First-principles data

formula  symmetry  case  method  remark  result  experiment
MgHg2Zn3Te6  P3m1  -  PET-OMAD-S+D3(BJ) (machine-learned potential)  without LO-TO splitting  highest zone-center phonon frequency 286 cm-1  -
Sc2InAlN4  P3m1  -  MGGAC  -  mean electron effective mass 0.29 m_e  -
diyttrium carbide (Y2C)  P-3m1  -  DFT-HSE06  doubtful: it includes the strain energy of another functional's geometry  energy relative to the R-3m structure 35.43 meV/atom  -
Cu2CdSiSe4  Pmn21  +1% [100] uniaxial strain  DFT-HSE06  -  volume 23 Å³/atom  -
Sr2CuAg3Te4  C222  -  revTPSS  -  mean electron effective mass 0.24 m_e  -
BaBiSbO6  P312  -  DFT-PBEsol  without LO-TO splitting  highest zone-center phonon frequency 614 cm-1  -
KNaZnTe2  I-4m2  -  DFT (LDA)  without LO-TO splitting  highest zone-center phonon frequency 247 cm-1  -
SnGeSi4  Imm2  at 2 GPa  DFT (LDA)  -  volume 22 Å³/atom  -
rutile iridium dioxide  -  +1% [100] uniaxial strain  DFT-HSE06  -  lowest optical phonon at the zone centre (negative if imaginary) 190.6 cm⁻¹  -
Cs2SeI4  I4/mmm  biaxially strained by -1.2% in the (001) plane  DFT-r2SCAN  -  lowest optical phonon at the zone centre (negative if imaginary) 14.37 cm⁻¹; mean electronic relative permittivity 3.655; long-wavelength refractive index (mean over directions) 1.912  -
Hf3WC4  Pm-3m  -  GAM  -  volume 12 Å³/atom  -
T′-phase lanthanum cuprate  -  -  PBEsol+DMFT  -  largest lasting moment of a d shell in the paramagnet 0.152 μB; largest instantaneous moment of a d shell 0.728 μB; mass enhancement of the quasiparticles 1.453  -
Hf2Nb2N3  I4/mmm  -  optB86b-vdW  -  density of states within about 0.2 eV of the Fermi level 0.439 states/eV per atom  -
kesterite silver zinc tin sulfide  -  at 2 GPa  DFT-PBEsol  -  lowest optical phonon at the zone centre (negative if imaginary) 25.26 cm⁻¹  -
Cu2HgPbS4  I-42m  -  PET-OMat-S (machine-learned potential)  -  bulk modulus 58 GPa  -
niobium diarsenide (NbAs2)  C2/m  -  mBJ  -  theoretical band gap 0.0 eV  band gap 0 eV (a metal, no gap)
Cs2NiBr5  I4mm  -  MS1  -  largest spin moment on one atom 0.943 μB  -
HfTi4ZrN6  P4/mmm  -  r2SCAN+SOC  doubtful: it includes the strain energy of another functional's geometry  formation energy -1.9 eV/atom  -
Rb2ZnGeTe4  I-42m  -  MS2  doubtful: it includes the strain energy of another functional's geometry  formation energy -0.6 eV/atom  -
CaBa4Se3S2  Cm  in the CaPb4Se3S2 lattice  DFT-PBEsol  without LO-TO splitting  highest zone-center phonon frequency 269 cm-1  -
ZnNbF6  P312  at 20 GPa  SevenNet-l3i5 (machine-learned potential)  -  lowest optical phonon at the zone centre (negative if imaginary) 63.28 cm⁻¹  -
CsLiS  P-6m2  -  TASK  -  theoretical band gap 4.6 eV  -
Cd4ZnS3Se2  Imm2  -  DFT-PBEsol  doubtful  static dielectric constant 11  -
NaTlFe2O4  C2  -  PBE0  -  net magnetic moment 0.0 μB/atom  -
SrMgIrGa  R3m  -  DFT (LDA)  doubtful  mean Fermi velocity 4.525 10⁵ m/s  -
K2SCl4Br2  I4/m  -  DFT-r2SCAN  -  lattice constant a 6.996 Å; lattice constant c 10.16 Å; density 2.752 g/cm³; mean distance to the nearest neighbour 2.592 Å; mean distance from Br to its nearest neighbour 2.502 Å  -
Co7Al  Fm-3m  +0.75% [001] uniaxial strain  PBEsol+DMFT  -  largest lasting moment of a d shell in the paramagnet 0.736 μB; largest instantaneous moment of a d shell 1.648 μB; mass enhancement of the quasiparticles 2.089  -
CGe2Pb4Si  I-42m  -  PET-MAD-S 1.6 (machine-learned potential)  -  shear modulus (Hill average) 23.61 GPa; Young's modulus (Hill average) 61.50 GPa; elastic constant C11 74.84 GPa; elastic constant C12 41.33 GPa; elastic constant C13 40.42 GPa; elastic constant C33 73.43 GPa  -
HfIrGe  P-6m2  -  rSCAN  -  formation energy -0.8 eV/atom  -
AgGaSe2O8  C2/m  -  DFT-PBEsol  -  mean electron effective mass 0.41 m_e  -
Ti3InN  Pm-3m  -  DFT-PBEsol  -  lowest optical phonon at the zone centre (negative if imaginary) 170.8 cm⁻¹  -
Ta7Mo  P4/mmm  -  DFT-PBEsol  -  elastic constant C33 311.0 GPa; elastic constant C44 65.07 GPa; Poisson's ratio (Hill average) 0.356; longitudinal speed of sound in a polycrystal 4.333 km/s; transverse speed of sound in a polycrystal 2.047 km/s; elastic Debye temperature 265.2 K  -